Simulation summary

According to PBEsol, Ga2Al2PAs3 (P-4m2) (remark: doubtful) has an orientationally averaged electronic relative permittivity εr,∞ of 11.12 and a directionally averaged long-wavelength refractive index of 3.335.

According to LDA, zinc-blende ZnSe (F-43m) (remark: doubtful) has an orientationally averaged electronic relative permittivity εr,∞ of 7.562 and a directionally averaged long-wavelength refractive index of 2.750. In experiments on ZnSe (F-43m), the electronic permittivity is 5.9 and the refractive index is 2.44 (in the infrared).

According to PBEsol, Li3Bi (P63/mmc) (remark: doubtful) has an orientationally averaged electronic relative permittivity εr,∞ of 10.02.

At the PBE level, wurtzite CdS (P63mc) ((0001) biaxial strain, ε = +1.5%) (remark: doubtful) shows an orientationally averaged electronic relative permittivity εr,∞ of 6.235 and a directionally averaged long-wavelength refractive index of 2.497. In experiments on unstrained CdS (greenockite, P63mc), the refractive index is 2.506 (at 589 nm). In experiments on unstrained CdS (wurtzite, P63mc), the electronic permittivity is 5.4.

According to PBEsol, Sc4GaN5 (C2/m) (remark: doubtful) has an orientationally averaged electronic relative permittivity εr,∞ of 10.54 and a directionally averaged long-wavelength refractive index of 3.247.

According to PBE, Cs2ClBr (Fm-3m) has an orientationally averaged electronic relative permittivity εr,∞ of 3.012, a directionally averaged long-wavelength refractive index of 1.736 and a ne − no of 0.000.

According to PBE, tetragonal ZrOS (P4/nmm) (+1.5% biaxial strain in the (001) plane, other dimensions held) (remark: doubtful) has an orientationally averaged electronic relative permittivity εr,∞ of 10.31 and a directionally averaged long-wavelength refractive index of 3.210.

At the PBE+D4 level, wurtzite AlP (P63mc) (+1% uniaxial strain along [1-100]) shows an orientationally averaged electronic relative permittivity εr,∞ of 8.210. In the lab, unstrained AlP (cubic, F-43m) shows an electronic permittivity of 7.6.

At the PBE level, low cristobalite (SiO2) ((100) biaxial strain, ε = +2%) shows an orientationally averaged electronic relative permittivity εr,∞ of 2.195. When unstrained SiO2 (P43212) is measured, the electronic permittivity is 2.202 (along c).

According to LDA, WMoS4 (P-6m2) has an orientationally averaged electronic relative permittivity εr,∞ of 12.41 and a directionally averaged long-wavelength refractive index of 3.522.

According to PBE, InGaP2 (Pmn21) (-2.25% biaxial strain in the (001) plane) (remark: doubtful) has an orientationally averaged electronic relative permittivity εr,∞ of 11.00 and a directionally averaged long-wavelength refractive index of 3.316.

At the PBE level, Li2SnN2 (P-3m1) (+1.5% uniaxial strain along [0001]) shows an orientationally averaged electronic relative permittivity εr,∞ of 6.204, a directionally averaged long-wavelength refractive index of 2.491 and a ne − no of -0.279.